DFT results

formula & symmetry & case & measured & method & remark & result \\
\hline
Gd$_2$Pd$_2$O$_7$ & Imma & (0 1 1) face & - & r2SCAN meta-GGA & may be polar & surface formation energy 1.41 J/m2 \\
Ba$_4$As$_2$Te & I$\bar{4}$2d & (3 2 1) face & - & r2SCAN meta-GGA & - & surface formation energy 0.52 J/m2 \\
SrIn$_2$Se$_4$ & Pnma & - & - & r2SCAN+rVV10 & - & shear modulus μ 27 GPa; Young's modulus E 72 GPa \\
NaPd$_4$ & I4/m & - & - & r2SCAN meta-GGA & - & crystallographic density D$_x$ 9.61 g/cm³; decomposition energy ΔE$_d$ (compound minus competing phases) 100 meV per atom; crystal binding energy relative to isolated atoms 3.50 eV/atom; electronic density of states at the Fermi level N(E$_F$) 0.85 per eV per atom \\
Na$_3$Ga$_3$SiSe$_8$ & P4/nbm & - & - & r2SCAN meta-GGA & - & calculated smallest valence-to-conduction band separation at the same k-point 2.11 eV \\
wolframite-type InNbO$_4$ & - & - & volume = 11.96 Å³/atom (diffraction) & r2SCAN+rVV10 & - & V/N 12.0 Å^3/atom \\
Sn$_2$GeO$_4$ & P4$_2$/mbc & - & - & HSE06 hybrid DFT & - & calculated smallest valence-to-conduction band separation at the same k-point 2.26 eV \\
Cs$_3$Ba$_2$TaO$_6$ & C2/m & - & - & r2SCAN+rVV10 & - & calculated energy band gap 2.76 eV \\